First-principles data

formula & space group & case & method & result & experimental value \\
\hline
Zn3Mo2O9 & P2_1/m, #11 & - & r2SCAN meta-GGA & elongation of the Wulff polyhedron 1.07; flatness of the Wulff construction 1.179; Wulff area fraction of the main facet family 30 %; ⟨γ⟩_Wulff 0.49 J/m²; formation energy of a 5 nm nanoparticle -1.863 eV per atom; sphericity of the Wulff shape 0.86 & - \\
SrCu2GeS4 & P3_121, #152 & - & r2SCAN meta-GGA & CBM effective mass 0.44 m_e & - \\
BaPd5Sn3 & Cmcm, #63 & non-spin-polarized & r2SCAN meta-GGA & formation energy from the elements -0.64 eV per atom & - \\
WSb2O6 & C2/m, #12 & - & r²SCAN+rVV10 & volume 13.9 A^3/atom & WSb2O6 (P-1): volume 14.04 Å³/atom (295 K, diffraction) \\
ordered NiGe0.125Si0.875 (-111) & P-1, #2 & non-spin-polarized & r2SCAN meta-GGA & work function 4.70 eV & - \\
NaNi6Ge4 & R-3m, #166 & - & r2SCAN meta-GGA & bulk modulus K 152 GPa & - \\
ferroelectric orthorhombic zirconium dioxide & - & beryllium interstitial defect (Be(i)) & the study of a defect in HSE06 (with r²SCAN's lattice and size correction) & HSE06 donor ionization energy 0.61 eV; acceptor transition level of the defect above the valence band maximum (HSE06) 4.89 eV; min(E_T − E_V, E_C − E_T) for the deepest defect level in HSE06 1.13 eV & - \\
PdIn7Se20 & P1, #1 & - & HSE06 hybrid DFT & calculated energy gap 1.13 eV & - \\